First-principles data

crystal & space group & system & method & remark & result & observed \\
\hline
hexagonal Ti$_{3}$C$_{2}$Si & P6$_{3}$/mmc, #194 & - & r2SCAN meta-GGA & - & volume 12.0 Å³/atom & volume = 11.96 Å³/atom (diffraction) \\
rhombohedral CoNi$_{2}$Cu & R3m, #160 & ε_[11$\bar{2}$0] = +1.2%, uniaxial & EAM (force field) & - & energy relative to the unstrained cell 0.960 meV/atom; uniaxial stress, positive in tension 2.233 GPa & - \\
tetragonal K$_{2}$La$_{2}$Ti$_{3}$O$_{10}$ & I4/mmm, #139 & +1.6% equibiaxial strain in (110) & GGA-PBE & - & strain normal to the (110) plane -0.738 % & - \\
Mn2P2S3Te3 & - & sheet, +4% biaxial strain in its plane & GGA-PBE & - & density of states within about 0.2 eV of the Fermi level 0.372 states/eV per atom; spin polarisation near the Fermi level 62.07 %; largest spin moment on one atom 3.960 μB & - \\
tetragonal NbAs (niobium arsenide) & I4$_{1}$md, #109 & - & CHGNet 0.3.0 (machine-learned potential) & - & shear modulus (Hill average) 30.02 GPa; Young's modulus (Hill average) 84.80 GPa; elastic constant C11 218.5 GPa; elastic constant C12 176.9 GPa; elastic constant C13 136.9 GPa; elastic constant C33 163.9 GPa & - \\
cubic SnS$_{2}$ (tin(IV) sulfide) & Fd$\bar{3}$m, #227 & - & PBE+D3 & - & shear modulus (Hill average) 27.26 GPa; Young's modulus (Hill average) 67.00 GPa; elastic constant C11 65.92 GPa; elastic constant C12 28.88 GPa; elastic constant C44 35.31 GPa & - \\
trigonal MgZn$_{5}$S$_{6}$ & P3m1, #156 & - & MS2 & - & calculated smallest direct gap 2.672 eV & - \\
SnSSe & P-6m2 & - & PBE+D3(BJ) & - & density of states within about 0.2 eV of the Fermi level 0.417 states/eV per atom & - \\
trigonal Cr$_{3}$NiPb$_{4}$ & P$\bar{3}$m1, #164 & - & GGA-PBEsol & - & density of states within about 0.2 eV of the Fermi level 0.851 states/eV per atom; spin polarisation near the Fermi level -20.93 %; largest spin moment on one atom 3.123 μB & - \\
ScInGa2O6 & P-3m1 & - & GGA-PBE & doubtful: it includes the strain energy of another functional's geometry & energy of formation -2.16 eV/atom & - \\
tetragonal La$_{2}$CrO$_{6}$ & I$\bar{4}$2m, #121 & -1% equibiaxial strain in (001) & GGA-PBE & - & volume 15.9 Å³/atom & unstrained La2CrO6 (C2/c): volume = 14.26 Å³/atom (diffraction) \\
monoclinic B$_{4}$Al$_{4}$N$_{5}$P$_{3}$ & Pm, #6 & - & PET-OMat-S (machine-learned potential) & - & shear modulus (Hill average) 98.04 GPa; Young's modulus (Hill average) 244.3 GPa & - \\